Computed values

zinc-blende gallium(III) nitride(1 1 0) surface, 8.1 Å film / r2SCAN / VBM depth below vacuum: 5.90 eV [experiment: GaN (P63mc): ionisation energy = 7.5 eV (p-type; sum of electron affinity and band gap)]
TiMoPt2Ni2(0 1 0) surface [No. 8], 6.8 Å film / LDA (remark: doubtful: it includes the strain energy of another functional's geometry) / surface energy per unit area: 3.08 J/m2
TiMo3C2N2 [No. 156] / HSEsol / computed E_gap: 0.00 eV
ordered Ta0.5Nb0.5Al3 [No. 12], neutral antisite niobium on the aluminum sublattice (next to 8 Al, 3 Nb and 1 Ta), 24-atom cell, from the pure elements / PBE (remark: doubtful: it includes the strain energy of another functional's geometry) / energy of formation: 1.87 eV
NaCl-type lanthanum arsenide / PBE / a: 6.195 Å [experiment: a = 6.167 Å]
ordered In0.75Ga0.25Se [No. 6], ultrathin sheet, 2 layers / PBE+D3(BJ) / avg. NN distance r_NN: 2.589 Å / vertical distance between the top and bottom atoms: 13.61 Å / average spacing between adjacent layers: 8.245 Å
CoNiGeSi [Pmc21], (010) surface, 11.6 Å film / PBE / DOS near E_F (about ±0.2 eV): 0.365 states/eV per atom
ordered Cd0.2Hg0.4Zn0.4Te(0 1 0) surface [No. 44], 8.9 Å film / PET-OMat-S (machine-learned potential) / surface energy per unit area: 0.15 J/m2